Calculated properties

Al₄CrTi₇N₄ (#186); r²SCAN; volume: 12.8 Å³ per atom
Nd2Tb4O8(O2) (C2/m); r²SCAN; volume: 14.1 Å³ per atom
ZnFeTi (#156); r²SCAN; volume: 14.0 Å³ per atom
GaInMn₃As₄ (#160); r²SCAN+rVV10; volume: 19.9 Å³ per atom
cubic ZrOS; r²SCAN+rVV10; volume: 15.5 Å³ per atom; vs experiment: volume 15.40 Å³/atom (diffraction)
Ir₃La₅Ba (#11); r²SCAN; volume: 35.4 Å³ per atom
doubly ordered perovskite WMnNdNaO₆; r²SCAN; volume: 12.2 Å³ per atom
Pd3AgGe (P21/c); r²SCAN; volume: 15.7 Å³ per atom
WPtCl₆ (#2); r²SCAN+rVV10; volume: 24.4 Å³ per atom
NiCu₂N₂F₄ (#10); r²SCAN+rVV10; volume: 12.0 Å³ per atom
c-BN; r²SCAN+rVV10; volume: 5.9 Å³ per atom; vs experiment: volume 5.91 Å³/atom (diffraction)
Ta₂TiO₇ (#12); r²SCANh; volume: 13.3 Å³ per atom
NbKAs₂ (#15); r²SCAN; volume: 33.0 Å³ per atom
HfNiAs2 (P42/mmc); r²SCAN+rVV10; volume: 16.9 Å³ per atom
rutile-type TeO₂; r²SCAN; volume: 14.5 Å³ per atom; vs experiment: volume 14.50 Å³/atom (diffraction)
Ni₃BiO₆ (#5); r²SCAN+U+rVV10; volume: 11.4 Å³ per atom
CoPo₂ (#164); r²SCAN+rVV10; volume: 25.1 Å³ per atom
ScSi2O6 (P-1); r²SCAN; volume: 12.1 Å³ per atom
Cs2MnH9 (P63/mmc); r²SCAN; volume: 13.2 Å³ per atom
CrMnOF₂ (#1); r²SCAN+U; volume: 12.9 Å³ per atom
BiLiO₃ (#148); r²SCAN; volume: 12.4 Å³ per atom
B₃NO₆ (#1); r²SCAN; volume: 13.5 Å³ per atom
rhombohedral AgSbTe₂; r²SCAN+rVV10; volume: 27.8 Å³ per atom; vs experiment: AgSbTe2 (P4/mmm): volume 27.91 Å³/atom (293 K, diffraction)
FeMnSbO₆ (#31); r²SCAN+U; volume: 10.5 Å³ per atom